* In24HfSi23O72 (space group P312), ISPIN = 1: DFT-r2SCAN formation energy -2.38 eV atom⁻¹
* Sr2La2O5 (space group Cmce): DFT-r2SCAN high-frequency dielectric constant ε_∞ (r2SCAN) 4.23
* chalcopyrite ZnGeP2 (space group I-42d): G0W0 from r²SCAN (with r²SCAN's spin-orbit coupling added) calculated offset of the smallest direct gap above the band gap in G0W0 with SOC 0.11 eV
* SrGd2O4 (space group Pnma): r²SCAN, Reuss's bound at 300 K Reuss bulk modulus K_R at room temperature (r2SCAN) 102.2 GPa
* BiSb7Te12 (space group C2/m): r²SCAN+D4 formation energy -0.15 eV atom⁻¹
* ZrTiZn2 (space group P4/mmm): DFT-r2SCAN magnetization M 0.00 μB per atom
* Y2InGe2 (space group P4/mbm), (221) surface: DFT-r2SCAN surface energy γ 0.95 J/m2
* Cu3Nb2O8 (space group P-1): DFT-HSE06 magnetization M 0.00 μB per atom
* MnRh5Zn6 (space group Immm): DFT-r2SCAN magnetization M 0.00 μB per atom
* Li5RhZn2 (space group Pbam): DFT-r2SCAN magnetization M 0.00 μB per atom
* BaHfF6 (space group Cmme): DFT-r2SCAN theoretical density 6.01 g/cc, energy above the lowest-energy combination of other phases 9 meV atom⁻¹, crystal binding energy relative to isolated atoms 5.89 eV atom⁻¹
* CsBi4Se7 (space group C2/m): r²SCAN+rVV10 formation energy -0.57 eV atom⁻¹
* ZrN (space group P6_3/mmc), (10-10) face: DFT-r2SCAN work function Φ 3.11 eV; vs experimental value: ZrN (Fm-3m): work function 3.9 eV
* Lu2Te4O11 (space group C2/c): DFT-r2SCAN average volume per atom 14.1 Å3/atom; vs experimental value: volume 13.98 Å³/atom (293 K, diffraction)
* HgZnS2 (space group I-42d): DFT-r2SCAN average volume per atom 22.5 Å3/atom
* La3BiO6 (space group R-3): DFT-r2SCAN theoretical density 6.61 g/cc, energy above the lowest-energy combination of other phases 56 meV atom⁻¹, crystal binding energy relative to isolated atoms 6.17 eV atom⁻¹